Calculations on HfZr2SiS8 (P-4m2) (cell parameters taken from HfZr2TiS8) with PBE yield a calculated band-gap energy of 0.00 eV.
Calculations on W2MoO9 (Cmmm) (at a pressure of 2.5 GPa) with HSE06@PBE yield a calculated band-gap energy of 1.84 eV.
Calculations on hcp Mg ((10-10)-plane biaxial strain: +1.5%) with MEAM (force field) (remark: without LO-TO splitting) yield a maximum zone-center phonon frequency (no LO-TO splitting) of 234 cm^-1. In experiments on unstrained Mg (hcp, P63/mmc), the highest zone-centre phonon is 7.23 THz, or 241 cm⁻¹ (290 K, Γ3+ mode, from force-constant fit to measured phonon data).
Calculations on ordered Ge0.25Si0.75 (P-4m2) ((100)-plane biaxial strain: +1.5%) with PBE yield a unit cell dimension c of 5.620 Å, a density of 2.990 g cm⁻³, an average nearest-neighbour interatomic distance of 2.404 Å, a min. Ge–1NN distance of 2.431 Å, a longest Ge–neighbour distance in the first coordination sphere of 2.448 Å and a relative change in the (100) interplanar spacing of -0.639 %.
With PBEsol, we obtain for Sr2LaTaO6 (R-3) an ε_s of 41.9. Measurements on Sr(La0.5Ta0.5)O3 (alloy, P21/c) find a static permittivity of 27.1 (ceramic, at 8.4 GHz).
With PBE, we obtain for a sheet of WMoSe4 (+0.75% uniaxial strain in its plane, at right angles to a shortest lattice vector) a cell parameter a of 3.314 Å, a b-axis length of 5.793 Å, an average nearest-neighbour interatomic distance of 2.544 Å, a thickness d from the bottommost to the topmost atom of 3.342 Å, a min. W–1NN distance of 2.546 Å and a longest W–neighbour distance in the first coordination sphere of 2.546 Å.
With PBE, we obtain for PdNi3Ge2Si2 (Pm) (+1% biaxial strain in the (001) plane) a density of electronic states g(E) within roughly 0.2 eV on either side of the Fermi level of 0.309 states/eV per atom, a strain energy E_s of 1.461 meV/atom and a mean biaxial stress (tension positive) of 1.846 GPa.
With PBE+D3(BJ), we obtain for BaCl2 (P-62m) a volume per atom of 28.8 Å³/atom. Experiment gives BaCl2 (Fm-3m) a volume of 32.95 Å³/atom (diffraction).
Calculations on Ti2Si3C5 (P3m1) (at a pressure of 10 GPa) with PBEsol (remark: doubtful) yield an average ε_∞ of 11.79 and a mean long-wavelength refractive index of 3.434.
With PBEsol, we obtain for TiNbRu2 (P4/mmm) (-2.25% uniaxial strain along [110], other dimensions held) a lowest ω_opt(Γ) (< 0 if imaginary) of 144.7 cm^-1.
Calculations on PdPt3Ni4Si8 (Pm) with SCAN yield a density of electronic states g(E) within roughly 0.4 eV on either side of the Fermi level of 0.267 states/eV per atom.
Calculations on GeTiO4 (P-3m1) (at a pressure of 2 GPa) with PBE yield a cell parameter a of 5.743 Å, a unit cell dimension c of 9.589 Å, a density of 2.237 g cm⁻³, an average nearest-neighbour interatomic distance of 1.768 Å and an average nearest-neighbor distance at the 4-coordinate Ti site of 1.797 Å.
With PBE, we obtain for YCoGe (Pnma) a magnetization M of 0.00 Bohr magnetons per atom.
Calculations on Ge11Si3 (Cm) with PBEsol (remark: doubtful) yield an average electron effective mass of 0.13 m₀.
With PBE, we obtain for CdS (P63mc) a volume per atom of 26.1 Å³/atom. As measured, CdS (F-43m) has a volume of 24.81 Å³/atom (diffraction).
Calculations on η-Hf3N2 (R-3m) (-2% uniaxial strain along [0001]) with MACE-MPA-0 (machine-learned potential) yield a strain energy E_s of 5.203 meV/atom and a longitudinal stress in uniaxial tension (+) or compression (−) of -6.080 GPa.
Calculations on TiGeSi2O8 (P3m1) (at a pressure of 15 GPa) with PBEsol (remark: doubtful) yield an average electron effective mass of 1.05 m₀.
Calculations on RuCo (R-3m) (+1.8% [11-20]/[1-100] shear strain) with PBEsol (remark: not the ground state) yield a magnetization M of 0.44 Bohr magnetons per atom.
Calculations on Cs2CuAlCl6 (Fm-3m) with PBE yield a ΔE_f of -1.49 eV/atom.
Calculations on Hf3Fe2Si3 (Cmcm) with PBE yield a cell parameter a of 3.839 Å, a b-axis length of 9.925 Å and a unit cell dimension c of 12.84 Å.
Calculations on HfTiCSi (Pmn21) ((001)-plane biaxial strain: +1.2%) with SCAN yield a density of electronic states g(E) within roughly 0.2 eV on either side of the Fermi level of 0.458 states/eV per atom, a strain energy E_s of 4.549 meV/atom and a mean biaxial stress (tension positive) of 4.241 GPa.
Calculations on LiTaO3 (R-3c) (-2.25% uniaxial strain along [1-100], other dimensions held) with PBEsol yield a strain energy E_s of 5.118 meV/atom and a longitudinal stress in uniaxial tension (+) or compression (−) of -6.995 GPa.
With LDA, we obtain for TaSnS4 (P-6m2) a density of electronic states g(E) within roughly 0.2 eV on either side of the Fermi level of 0.525 states/eV per atom.
With PBE+D3(BJ), we obtain for PtS2 (P-3m1) (+2% axial strain in the [1-100] direction) a cell parameter a of 3.628 Å, a unit cell dimension c of 4.627 Å, a density of 8.271 g cm⁻³, an average nearest-neighbour interatomic distance of 2.393 Å, a min. Pt–1NN distance of 2.393 Å and a longest Pt–neighbour distance in the first coordination sphere of 2.408 Å. As measured, unstrained PtS2 (CdI2 type, P-3m1) has a = 3.537 Å. As measured, unstrained PtS2 (hexagonal, P-3m1) has a density of 7.85 g/cm³ (298 K).